With SG4, we obtain for Ru2PtNi (Pmmm) a volume of 13.1 Å³ per atom. With PBEsol, we obtain for Ba2CN2Br2 (C2/m) a volume of 25.8 Å³ per atom. Calculations on InGa3P4 (R3m) with GFN1-xTB (tight binding) yield a volume of 23.2 Å³ per atom. With PBEsol, we obtain for TiIrPtAu (Pmmm) a volume of 15.0 Å³ per atom. Calculations on LiZnN (F-43m) with LDA yield a volume of 9.2 Å³ per atom. In the lab, it shows a volume of 9.67 Å³/atom (diffraction). With PBEsol, we obtain for ScAlN2 (P-4m2) (-1% biaxial strain in the (110) plane) a volume of 12.2 Å³ per atom. With PBEsol, we obtain for CsKAg2ZrS4 (P2) a volume of 26.9 Å³ per atom. With PET-OMat-S (machine-learned potential), we obtain for InGa3TlSb5 (R3m) a volume of 33.1 Å³ per atom. With PBEsol, we obtain for TiPd3Si8 (Pm-3m) a volume of 16.2 Å³ per atom. With PBEsol, we obtain for TaNbZnNi (P4mm) a volume of 14.7 Å³ per atom. With r2SCAN, we obtain for Ti2VSi2 (P4/mbm) a volume of 14.4 Å³ per atom. With HSEsol, we obtain for Mn2Fe7 (P-31m) (remark: not the ground state; doubtful: the cells may be in different spin or electronic states, so their differences needn't come from the stated change) a volume of 9.6 Å³ per atom. With MS1, we obtain for TaWMo3 (I4mm) a volume of 16.0 Å³ per atom. With PET-MAD-S 1.6 (machine-learned potential), we obtain for ScAl3N4 (R3m) (-0.75% biaxial strain in the (0001) plane) a volume of 11.3 Å³ per atom. With SCAN+rVV10, we obtain for LaSc3S4 (Pm-3m) a volume of 19.9 Å³ per atom. With HSE06, we obtain for FeB (P-6m2) a volume of 7.8 Å³ per atom. Experimentally, FeB (Pnma) has a volume of 8.23 Å³/atom (300 K, diffraction).